Calculated properties

## titanium monosilicide (TiSi) in Cmmm, #65, (010) plane strained biaxially by +1.5%
PET-OMat-S (machine-learned potential) results
lowest optical phonon at the zone centre (negative if imaginary): 160.6 cm⁻¹

## Ti2Nb3MoN6 in Cm, #8
PET-OMat-S (machine-learned potential) results
lowest optical phonon at the zone centre (negative if imaginary): -84.61 cm⁻¹

## L12 PdCu3, (111) plane strained biaxially by -1%
PET-OMAD-S (machine-learned potential) results
lowest optical phonon at the zone centre (negative if imaginary): 147.0 cm⁻¹

## NaLuO2 in R-3m
DFT (r2SCAN) results
lowest optical phonon at the zone centre (negative if imaginary): 137.1 cm⁻¹

## WSTe in P-3m1, #164
SevenNet-0+D3(BJ) (machine-learned potential) results
lowest optical phonon at the zone centre (negative if imaginary): 22.25 cm⁻¹

## PtPdSi in F-43m
DFT (PBE) results
lowest optical phonon at the zone centre (negative if imaginary): 170.8 cm⁻¹

## Co3Pd3Ni2 in Pmm2, #25
EAM (force field) results
lowest optical phonon at the zone centre (negative if imaginary): 50.50 cm⁻¹

## FeB2 in Pnma
DFT (r2SCAN) results
lowest optical phonon at the zone centre (negative if imaginary): 248.0 cm⁻¹

## MoCo2 in Fd-3m, #227
PET-OMat-S (machine-learned potential) results
lowest optical phonon at the zone centre (negative if imaginary): -45.76 cm⁻¹

## CaAl2 in I4/mmm, #139
DFT (PBEsol) results
lowest optical phonon at the zone centre (negative if imaginary): 171.8 cm⁻¹

## CoAl3 in R-3m, #166
PET-OMat-S (machine-learned potential) results
lowest optical phonon at the zone centre (negative if imaginary): 116.5 cm⁻¹

## tetragonal germanium(IV) oxide, under 10 GPa pressure
DFT (PBEsol) results
lowest optical phonon at the zone centre (negative if imaginary): 130.8 cm⁻¹
mean electronic relative permittivity: 4.215
long-wavelength refractive index (mean over directions): 2.053
birefringence (extraordinary less ordinary index): 0.075
measured: GeO2 (P42/mnm) at ambient pressure: electronic permittivity 4.1 (in the basal plane); GeO2 (hexagonal, P3121) at ambient pressure: size of the birefringence 0.04; GeO2 (tetragonal, rutile, P42/mnm) at ambient pressure: refractive index 2.05